{"formula": "BaGeO₆SrZr", "sg": "F4̄3m, No. 216", "xc": "r²SCAN", "density [g/cm³]": 6.250, "mean distance to the nearest neighbour [Å]": 2.119, "lattice constant a [Å]": 8.017, "mean distance from the Ge site to its 6 nearest neighbours [Å]": 1.918}
{"formula": "Hg₂S₆SeZn₅", "sg": "R3m, No. 160", "xc": "PBE", "density [g/cm³]": 5.286, "mean distance to the nearest neighbour [Å]": 2.398, "lattice constant a [Å]": 3.965, "lattice constant c [Å]": 69.20, "mean distance from the Hg site to its 4 nearest neighbours [Å]": 2.581}
{"formula": "LaRbS₆Sn₂", "sg": "P4/mmm, No. 123", "xc": "PBEsol", "density [g/cm³]": 4.425, "mean distance to the nearest neighbour [Å]": 2.685, "lattice constant a [Å]": 4.908, "lattice constant c [Å]": 10.19, "mean distance from the Sn site to its 6 nearest neighbours [Å]": 2.550}
{"formula": "ScSi₄Sn₃", "sg": "Pm3̄m, No. 221", "case": "-0.75% biaxial strain parallel to (001)", "xc": "PBE", "density [g/cm³]": 4.835, "mean distance to the nearest neighbour [Å]": 2.794, "shortest distance from Sc to its first shell of neighbours [Å]": 2.794, "longest distance from Sc to its first shell of neighbours [Å]": 2.824, "strain normal to the (001) plane [%]": 0.316}
{"formula": "PbSe₂Sn", "sg": "R3̄m, No. 166", "xc": "PBE", "density [g/cm³]": 6.940, "mean distance to the nearest neighbour [Å]": 3.055, "lattice constant a [Å]": 4.341, "lattice constant c [Å]": 21.28, "mean distance from the Se site to its 6 nearest neighbours [Å]": 3.071}
{"formula": "NbSSe₇W₃", "sg": "P3m1, No. 156", "xc": "PBE+D3(BJ)", "density [g/cm³]": 8.583, "mean distance to the nearest neighbour [Å]": 2.529, "lattice constant a [Å]": 3.297, "lattice constant c [Å]": 25.27, "mean distance from the Nb site to its 6 nearest neighbours [Å]": 2.571}
{"formula": "CoFe₂Ni", "sg": "Pmma, No. 51", "case": "+3% biaxial strain parallel to (010)", "xc": "PBEsol", "density [g/cm³]": 8.736, "mean distance to the nearest neighbour [Å]": 2.451, "shortest distance from Fe to its first shell of neighbours [Å]": 2.450, "strain normal to the (010) plane [%]": -4.284}
{"formula": "La2CoFeO6", "sg": "Fm-3m", "xc": "PBE", "density [g/cm³]": 7.005, "mean distance to the nearest neighbour [Å]": 2.076, "lattice constant a [Å]": 7.738, "mean distance from the Co site to its 6 nearest neighbours [Å]": 1.904}
{"formula": "CdO₆Rb₂SSe", "sg": "R3̄m, No. 166", "case": "R3̄m chemical order, 0% hetero-pairs", "xc": "PBEsol", "density [g/cm³]": 4.514, "mean distance to the nearest neighbour [Å]": 1.945, "lattice constant a [Å]": 5.653, "lattice constant c [Å]": 39.11}
{"formula": "O₆SnSr₂Ti", "sg": "P4/mmm, No. 123", "xc": "PBEsol", "density [g/cm³]": 5.766, "mean distance to the nearest neighbour [Å]": 2.121, "lattice constant a [Å]": 3.986, "lattice constant c [Å]": 7.935, "mean distance from the Sr site to its 12 nearest neighbours [Å]": 2.815}
{"formula": "MnFeCo", "sg": "I4mm", "case": "+1% uniaxial strain along [100]", "xc": "PBEsol", "density [g/cm³]": 8.480, "mean distance to the nearest neighbour [Å]": 2.418, "shortest distance from Co to its first shell of neighbours [Å]": 2.410, "longest distance from Co to its first shell of neighbours [Å]": 2.434, "mean transverse strain [%]": -0.391}
{"formula": "cubic perovskite O₃SrZr", "xc": "PBE", "density [g/cm³]": 5.176, "mean distance to the nearest neighbour [Å]": 2.260, "lattice constant a [Å]": 4.175, "mean distance from the Sr site to its 12 nearest neighbours [Å]": 2.952, "experimental value": "density 5.48 g/cm³ (cubic, theoretical density), a = 4.154 Å (cubic perovskite, high-temperature phase, stable above 1360 K)"}
{"formula": "AsCdTb", "sg": "P6̄m2, No. 187", "xc": "PBEsol", "density [g/cm³]": 8.500, "mean distance to the nearest neighbour [Å]": 2.814, "lattice constant a [Å]": 4.510, "lattice constant c [Å]": 3.841, "mean distance from the Cd site to its 3 nearest neighbours [Å]": 2.604}
{"formula": "CdO₆SnV₂", "sg": "R3, No. 146", "xc": "PBEsol", "density [g/cm³]": 5.887, "mean distance to the nearest neighbour [Å]": 1.940, "lattice constant a [Å]": 5.117, "lattice constant c [Å]": 16.01, "mean distance from the V site to its 6 nearest neighbours [Å]": 1.937}
{"formula": "L12 Pt3Mn", "sg": "Pm-3m", "case": "spins alternating (111) planes", "xc": "PBE", "density [g/cm³]": 17.50, "mean distance to the nearest neighbour [Å]": 2.780}
{"formula": "PbSSeZn", "sg": "P6̄m2, No. 187", "xc": "rev-vdW-DF2", "density [g/cm³]": 5.388, "mean distance to the nearest neighbour [Å]": 2.530, "lattice constant a [Å]": 4.031, "lattice constant c [Å]": 16.80, "mean distance from the Pb site to its 3 nearest neighbours [Å]": 2.723}
{"formula": "cubic AgO₃Ta", "case": "-2% biaxial strain parallel to (001)", "xc": "PBEsol", "density [g/cm³]": 9.322, "mean distance to the nearest neighbour [Å]": 2.110, "shortest distance from Ag to its first shell of neighbours [Å]": 2.741, "longest distance from Ag to its first shell of neighbours [Å]": 2.783, "strain normal to the (001) plane [%]": 0.993, "experimental value": "unstrained AgO3Ta (perovskite type): density 9.244 g/cm³ (X-ray cell volume)"}
{"formula": "ClF₃", "sg": "Cmc2₁, No. 36", "xc": "rev-vdW-DF2", "density [g/cm³]": 2.524, "mean distance to the nearest neighbour [Å]": 1.720, "lattice constant c [Å]": 6.188, "mean distance from the Cl site to its 2 nearest neighbours [Å]": 1.689, "experimental value": "ClF3 (solid, Pnma): density 2.53 g/cm³ (153 K)"}
{"formula": "NiAs-type PV", "xc": "PBEsol", "density [g/cm³]": 5.287, "mean distance to the nearest neighbour [Å]": 2.368, "lattice constant a [Å]": 3.083, "lattice constant c [Å]": 6.250, "mean distance from the P site to its 6 nearest neighbours [Å]": 2.369, "experimental value": "density 5 g/cm³ (specific gravity), a = 3.18, c = 6.22 Å (powder X-ray diffraction)"}
{"formula": "Bi₂O₆PbSn", "sg": "P4/mmm, No. 123", "xc": "PBEsol", "density [g/cm³]": 9.486, "mean distance to the nearest neighbour [Å]": 2.229, "lattice constant a [Å]": 4.181, "lattice constant c [Å]": 8.409, "mean distance from the Bi site to its 12 nearest neighbours [Å]": 2.962}
{"formula": "MgCdZn2O4", "sg": "P1", "xc": "r²SCAN", "density [g/cm³]": 5.120, "mean distance to the nearest neighbour [Å]": 1.974, "lattice constant a [Å]": 6.569, "lattice constant b [Å]": 6.588, "lattice constant c [Å]": 8.512}
{"formula": "Zr2Pd3AlCl2", "sg": "I-4m2", "xc": "PBE+D3(BJ)", "density [g/cm³]": 6.249, "mean distance to the nearest neighbour [Å]": 2.588, "lattice constant a [Å]": 3.487, "lattice constant c [Å]": 26.21, "mean distance from the Zr site to its 6 nearest neighbours [Å]": 2.691}
{"formula": "Cs2LiSbI6", "sg": "Fm-3m", "case": "+0.75% biaxial strain in the (001) plane", "xc": "PBEsol", "density [g/cm³]": 4.642, "mean distance to the nearest neighbour [Å]": 3.176, "shortest distance from Li to its first shell of neighbours [Å]": 2.883, "longest distance from Li to its first shell of neighbours [Å]": 2.947, "strain normal to the (001) plane [%]": -0.514}
{"formula": "Mn2NCl", "sg": "R-3m", "xc": "PBE", "remark": "not the ground state", "density [g/cm³]": 5.213, "mean distance to the nearest neighbour [Å]": 2.208, "lattice constant a [Å]": 3.210, "lattice constant c [Å]": 17.07, "mean distance from the Cl site to its 6 nearest neighbours [Å]": 2.735}
{"formula": "AsGaInP", "sg": "C2, No. 5", "case": "atomic ordering with C2 symmetry", "xc": "PBE", "density [g/cm³]": 4.819, "mean distance to the nearest neighbour [Å]": 2.480, "lattice constant a [Å]": 8.273, "lattice constant b [Å]": 11.68, "lattice constant c [Å]": 8.284, "β of the conventional cell [°]": 90.03}
{"formula": "HgS", "sg": "P63mc", "xc": "PBE", "density [g/cm³]": 7.181, "mean distance to the nearest neighbour [Å]": 2.594, "lattice constant a [Å]": 4.238, "lattice constant c [Å]": 20.76, "mean distance from the Hg site to its 4 nearest neighbours [Å]": 2.595, "experimental value": "HgS (cinnabar, P3121): density 8.12 g/cm³ (293 K)"}
{"formula": "BePtSe₃", "sg": "Cmcm, No. 63", "case": "pressure: 4 GPa", "xc": "PBE", "density [g/cm³]": 7.292, "mean distance to the nearest neighbour [Å]": 2.281, "mean distance from the Se site to its first shell of neighbours [Å]": 2.255}
{"formula": "Bi₃Se₂Ta₃Te₄", "sg": "P3m1, No. 156", "xc": "PBE+D3(BJ)", "density [g/cm³]": 9.330, "mean distance to the nearest neighbour [Å]": 2.919, "lattice constant a [Å]": 4.574, "lattice constant c [Å]": 18.05, "mean distance from the Ta site to its 6 nearest neighbours [Å]": 2.803}
{"formula": "B2 CoTi", "xc": "PBE", "density [g/cm³]": 6.696, "mean distance to the nearest neighbour [Å]": 2.582, "lattice constant a [Å]": 2.981, "mean distance from the Ti site to its 8 nearest neighbours [Å]": 2.582, "experimental value": "a = 2.994 Å (cubic)"}
{"formula": "G-phase Ge₇Ni₁₆Ti₆", "case": "+1.2% biaxial strain parallel to (110)", "xc": "PBEsol", "density [g/cm³]": 7.972, "mean distance to the nearest neighbour [Å]": 2.379, "shortest distance from Ti to its first shell of neighbours [Å]": 2.637, "longest distance from Ti to its first shell of neighbours [Å]": 3.399, "strain normal to the (110) plane [%]": -1.020}
{"formula": "Al₂LaO₆Sc", "sg": "P2₁/c, No. 14", "xc": "PBE", "density [g/cm³]": 4.498, "mean distance to the nearest neighbour [Å]": 1.876, "lattice constant a [Å]": 8.879, "lattice constant b [Å]": 5.251, "lattice constant c [Å]": 5.313, "β of the conventional cell [°]": 95.80}
{"formula": "Cs₂N₂TeZn₃", "sg": "P6/mmm, No. 191", "xc": "LDA", "density [g/cm³]": 4.619, "mean distance to the nearest neighbour [Å]": 2.399, "lattice constant a [Å]": 6.250, "lattice constant c [Å]": 6.564, "mean distance from the Te site to its 6 nearest neighbours [Å]": 3.608}